DFT-PBEsol predicts that AuInSn2 (P-3m1) has a volume of 25.6 Å³ per atom.
RPBE gives ferroelectric lithium metaniobate (R3c) a volume of 11.3 Å³ per atom. Experimentally, it has a volume of 10.61 Å³/atom (293 K, diffraction).
GFN1-xTB (tight binding) predicts that Sn4Ge3C (P-43m) (at 1.5 GPa) has a volume of 23.6 Å³ per atom.
DFT (LDA) predicts that CrFeCl4 (Cm) (+2.4% biaxial strain in the (001) plane) has a volume of 19.6 Å³ per atom.
DFT-PBEsol predicts that SnGeO4 (Pnc2) has a volume of 10.6 Å³ per atom.
MACE-MPA-0 (machine-learned potential) gives barium monoferrite (BaFe2S4) (I4/m) (+2.4% biaxial strain in the (001) plane) a volume of 21.5 Å³ per atom.
PET-OMat-S (machine-learned potential) predicts that FeLi3 (Pm-3m) has a volume of 15.5 Å³ per atom.
r²SCAN+rVV10 gives Au (Fm-3m) a volume of 17.4 Å³ per atom. Experiment gives it a volume of 16.88 Å³/atom (293 K, diffraction).
MACE-MPA-0 (machine-learned potential) predicts that Mn3FeSi4 (R3) (-1% uniaxial strain along [0001]) has a volume of 11.5 Å³ per atom.
DFT (r2SCAN) predicts that W2NbCrN4 (P3m1) (+2% biaxial strain in the (0001) plane) has a volume of 10.1 Å³ per atom.
DFT (r2SCAN) gives In4AlNP4 (R3m) a volume of 22.6 Å³ per atom.
DFT (r2SCAN) predicts that Sr2HfTiO6 (P4/mmm) (-1% uniaxial strain along [100]) has a volume of 12.8 Å³ per atom.
DFT-PBE predicts that Y3InN4 (C2/m) (C2/m order with 46% unlike pairs) has a volume of 14.4 Å³ per atom.
vdW-DF-cx gives HfZr2V2N5 (R-3m) a volume of 10.5 Å³ per atom.
DFT-PBE predicts that NbNi2Zn (P4/mmm) has a volume of 13.3 Å³ per atom.
DFT-PBE predicts that 19H-carborundum (P3m1) has a volume of 10.5 Å³ per atom. When SiC (P3m1) is measured, the volume is 10.34 Å³/atom (diffraction).